At the r2SCAN level, Rb₃La₂V₃O₁₂ (C2/c, #15) shows an enthalpy of formation of -2.93 eV atom⁻¹. At the r²SCAN+rVV10 level, the (101) face of Mg₅Te₄S (I4̄m2, #119) shows a γ_surf of 0.56 J/m^2. At the r2SCAN level, MnCoNiGa (P42/mmc) shows a magnetic moment of 1.26 μB per atom. Experimentally, MnCoNiGa (F-43m) has a saturation moment per atom of 1.117 μB (5 K, SQUID magnetometry). At the r2SCAN level, WMo₂GaB₃ (Cmcm, #63) shows a crystal density of 10.44 g/cm3, an energy relative to competing phases of 29 meV/atom, a cohesive energy of 6.19 eV atom⁻¹ and a density of states at the Fermi level of 0.31 per eV per atom. At the r²SCAN+U level, LiMg₁₂Ni₄TcO₁₈ (P4/nmm, #129) shows an atomic volume of 9.3 Å^3/atom. At the r2SCAN level, HfZrPd₂Au₄ (P2/c, #13) shows a magnetic moment of 0.00 μB per atom. At the r²SCAN+rVV10 level, the (10-14) surface of ScNbC2 (R-3m) shows a work function of 4.28 eV. At the r2SCAN level, MoReO₆ (Fm3̄m, #225) shows an atomic volume of 13.4 Å^3/atom. According to r²SCAN+rVV10, Cu₂ReBr₆ (Pnn2, #34) has a crystal density of 5.73 g/cm3, an energy relative to competing phases of 53 meV/atom and a cohesive energy of 3.17 eV atom⁻¹. At the PBEsol level, Li2MgTi3O8 (P4332) shows a ⟨γ⟩_Wulff of 1.00 J/m^2, a Wulff area ratio A_{hkl}/A_total for the dominant form of 82 %, an equilibrium morphology flatness of 1, an elongation of the Wulff polyhedron of 1, a Wulff shape sphericity Ψ of 0.95 and a formation energy ΔEf for a 5 nm crystallite of -2.822 eV atom⁻¹. According to r2SCAN, NbO(PO₄) (niobium oxyphosphate) (Cmc2₁, #36) has a computed bandgap of 2.83 eV. At the r2SCAN level, V12O19 (P-1) shows a B0 of 187 GPa. At the HSE06 level, Mg5PdSn12O30 (Amm2) shows an enthalpy of formation of -1.81 eV atom⁻¹. According to r2SCAN, HfZnAsN (R3̄m, #166) has an enthalpy of formation of -1.00 eV atom⁻¹. According to r2SCAN, MnTi2O6 (I41/amd) has an enthalpy of formation of -2.84 eV atom⁻¹. At the r2SCAN level, Fe₃Ga₂Al (Imma, #74) shows an enthalpy of formation of -0.11 eV atom⁻¹.